HgScAlSe2Te2 (space group C2, monoclinic), lattice parameters set to HgAlGaSe2Te2 values | GW (G0W0@r²SCAN) | computed direct band gap 2.142 eV
RbBrI6 (space group R-3m, rhombohedral) | DFT (r2SCAN) | computed direct band gap 1.291 eV
HCl (space group Pnma, orthorhombic), at 1.5 GPa | DD-RSH-CAM | computed direct band gap 9.402 eV
ZnSnSe (space group R3m, rhombohedral), lattice parameters set to HgSnSe values | DFT (r2SCAN) | computed direct band gap 1.095 eV
Mn2GeSe4 (space group I-42m, tetragonal), -2.4% [001] uniaxial strain | HSE12s | computed direct band gap 2.501 eV | direction-averaged hole mass m_h (harmonic mean) 1.098 m_0 | max. atomic spin moment m_s 4.448 Bohr magnetons
C5H5FAtN (space group P21/m) | r²SCAN+D3(BJ) | computed direct band gap 2.044 eV
In2Ga4SeS5 (space group Cm, monoclinic), +3.6% [010]/[100] shear strain | GW (G0W0@r²SCAN) | computed direct band gap 2.264 eV
1T-ZrSe2 (space group P-3m1, trigonal) | r²SCAN+D3(BJ) | computed direct band gap 1.340 eV [measured: smallest direct gap = 1.61 eV]
Ag4C4N4Te3S (space group Pm) | evGW0@r²SCAN | computed direct band gap 3.109 eV | median energy of optical transitions 6.938 eV
Al3P2As (space group P3m1), at 1 GPa | GW (G0W0@LDA) | computed direct band gap 2.945 eV
RbMgBiCl6 (space group P312, trigonal), at 1.5 GPa | r²SCAN0 | computed direct band gap 6.044 eV | median energy of optical transitions 11.14 eV
BiZnPTe (space group R-3m, rhombohedral), (0001)-plane biaxial strain: +1%, cell clamped out of plane | rev-vdW-DF2 | computed direct band gap 0.365 eV
Pb2ScBiO6 (space group Fm-3m, cubic) | vdW-DF-cx | computed direct band gap 2.005 eV
Sr2PtH4 (space group I4/mmm, tetragonal) | PBEsol0 | computed direct band gap 2.549 eV
ordered Si0.125Ge0.875 (space group Cm, monoclinic) | r²SCAN-L | computed direct band gap 0.166 eV
Cl (space group Pbca, orthorhombic) | r²SCAN-L | computed direct band gap 2.630 eV